Simulation summary

ordered PbSe0.5Te0.5 in P3m1, trigonal was studied in revPBE, where its theoretical band gap equals 1.17 eV. In experiments on PbSe0.5Te0.5 (alloy, Fm-3m), the band gap is 0.3 eV (300 K, optical gap).
Within WC, lithium scandium cobalt hydride (LiScCoH5) in P4/nmm, tetragonal ((001) biaxial strain, ε = +1.5%) (remark: doubtful: the gap is so narrow that the bands may be crossed or inverted) is found to have a theoretical band gap of 0.11 eV.
Within DFT-PBE, AgSb2Au in Cmmm, orthorhombic (P = 4.5 GPa) is found to have a theoretical band gap of 0.00 eV.
TaRuO4 in P21/c (+1.2% uniaxial strain along [001]) was studied in DFT-PBEsol, where its theoretical band gap equals 0.00 eV.
Within PW91, thallium bismuth oxide (TlBiO3) in Pm-3m, cubic is found to have a theoretical band gap of 0.00 eV.
lead calcium zirconium oxide (PbCaZr2O6) in P4/mmm, tetragonal was studied in HSE06@PBE, where its theoretical band gap equals 4.32 eV.
ordered Sn0.125Ge0.875Se in Cm, monoclinic (under uniaxial strain of +2% in the [100] direction) was studied in DFT-r2SCAN, where its theoretical band gap equals 0.98 eV.
Within rSCAN, FeRhPd2 in Fm-3m (on the lattice of FeCoPd2) is found to have a theoretical band gap of 0.00 eV.
Within DFT-PBEsol, Ta4WMo3N8 in C2/m (+2.25% biaxial strain in the (010) plane) is found to have a theoretical band gap of 0.00 eV.
SiO2 in Pna21 (+3% uniaxial strain along [001]) was studied in DFT-PBEsol, where its theoretical band gap equals 5.50 eV. Measurements on unstrained SiO2 (phase not stated) find a band gap of 9.0 eV (indirect).
ordered Zr0.75Ti0.25N in Pmmm, orthorhombic ((010) biaxial strain, ε = +1.6%) was studied in DFT-PBEsol, where its theoretical band gap equals 0.00 eV.
ordered Ga0.5Al0.5N in R3m, rhombohedral was studied in HSE06@PBE, where its theoretical band gap equals 4.03 eV.